* GeSi₂N₄ (space group P2₁/m): GFN1-xTB (tight binding) electron effective mass m* 0.98 m0
* YVO₃ (space group P6₃/mmc): PBE largest local magnetic moment (spin contribution) 1.403 Bohr magnetons; vs expt.: YVO3 (distorted perovskite, below 71 K, Pnma): ordered moment 1.6 μB (for V, neutron scattering)